Al₃AsSb₂ (P3m1, no. 156) by DFT-PBE → volume 28.0 Å³/atom
HfZrSe₄ (P3̄m1, no. 164) by PBE0@PBE → calculated band gap 1.59 eV
WMoO6, sheet, +1.6% biaxial strain in its plane by DFT-HSE06 (remark: doubtful) → ionization energy 9.70 eV
CrVO₃F (Cmcm, no. 63) by DFT-r2SCAN → largest spin moment on one atom 2.870 μB
GaAl₂Sb₃ (P3m1, no. 156) by WC (remark: doubtful: the gap is so narrow that the bands may be inverted) → mean electron mass 0.03 m_e
cubic scandium fluoride by PBE0 → calculated smallest direct gap 10.15 eV
Re₂CuGa (P4/mmm, no. 123) by PET-OMat-S (machine-learned potential) → bulk modulus 229 GPa
Nb (Im-3m) by DFT-PBEsol → density of states within about 0.2 eV of the Fermi level 1.502 states/eV per atom, mean Fermi velocity 5.656 10⁵ m/s
CdHgBr₂I₂ (Pmm2, no. 25) by PET-OMAD-S+D3(BJ) (machine-learned potential) → energy of formation -0.76 eV/atom
Hf3ZrO8 (P-4m2), -1% biaxial strain in the (001) plane by DFT-PBE → calculated smallest direct gap 4.391 eV
SrSnBi₂ (I4/mmm, no. 139), +1.6% uniaxial strain along [110] by DFT-r2SCAN → density of states within about 0.2 eV of the Fermi level 0.550 states/eV per atom, energy relative to the unstrained cell 1.360 meV/atom, uniaxial stress, positive in tension 0.639 GPa
CoNi₃ (P6₃/mmc, no. 194) by SCAN → density of states within about 0.2 eV of the Fermi level 1.203 states/eV per atom, spin polarisation near the Fermi level -78.74 %, largest spin moment on one atom 2.050 μB; vs experiment: CoNi3 (alloy, Fm-3m): ordered moment = 1.9 μB (for Co, neutron diffuse scattering)
Mg₃Zn₅S₇Se (P3m1, no. 156), +2% biaxial strain in the (11-20) plane by PET-OMat-S (machine-learned potential) → energy relative to the unstrained cell 5.748 meV/atom, mean in-plane stress, positive in tension 2.129 GPa
vanadium diselenide, 2D form by DFT-r2SCAN (remark: doubtful) → density of states within about 0.2 eV of the Fermi level 0.379 states/eV per atom, largest spin moment on one atom 1.055 μB
Ag₂TaNbO₆ (R3, no. 146), +3.6% biaxial strain in the (0001) plane by DFT-PBE → calculated smallest direct gap 2.003 eV
sodium peroxide (Immm, no. 71), -3.6% biaxial strain in the (010) plane by DFT-PBE → hole mass (harmonic mean over directions) 2.725 m_e, energy relative to the unstrained cell 11.96 meV/atom, mean in-plane stress, positive in tension -3.858 GPa
HfPd₃ (R3̄m, no. 166) by r2SCAN+rVV10 → energy of formation -0.88 eV/atom; vs experiment: HfPd3 (P63/mmc): formation enthalpy = -354 kJ/mol (powder, direct synthesis calorimetry)
AgIn (C2/m), -1.2% biaxial strain in the (001) plane by DFT-r2SCAN → density of states within about 0.2 eV of the Fermi level 0.295 states/eV per atom, mean Fermi velocity 12.80 10⁵ m/s, energy relative to the unstrained cell 2.079 meV/atom, mean in-plane stress, positive in tension -1.394 GPa
AlMoN2 (P63/mmc) by AM05 → energy of formation -0.76 eV/atom
TiNb₄C₂N₃ (R3̄m, no. 166), at 7.5 GPa by DFT-PBE → change in volume -2.414 %
Y2Sc3In2N7 (R3m), +0.5% biaxial strain in the (0001) plane by PET-OMat-S+D3(BJ) (machine-learned potential) → energy relative to the unstrained cell 0.790 meV/atom, mean in-plane stress, positive in tension 2.002 GPa
CdSnO3 (R32), -3% biaxial strain in the (0001) plane by PBE+D3(BJ) → volume 13.0 Å³/atom
magnesium antimonate (Cmmm, no. 65) by DFT-r2SCAN → density 5.915 g/cm³, mean distance to the nearest neighbour 1.955 Å, lattice constant a 6.497 Å, lattice constant b 6.714 Å, lattice constant c 9.367 Å; vs experiment: MgSb2O6 (bystromite, P42/mnm): density = 5.7 g/cm³
InCuGa₂O₄ (P6̄m2, no. 187) by SevenNet-l3i5+D3(BJ) (machine-learned potential) → shear modulus (Hill average) 51.33 GPa, Young's modulus (Hill average) 135.0 GPa, elastic constant C11 202.7 GPa, elastic constant C12 67.92 GPa, elastic constant C13 44.42 GPa, elastic constant C33 412.6 GPa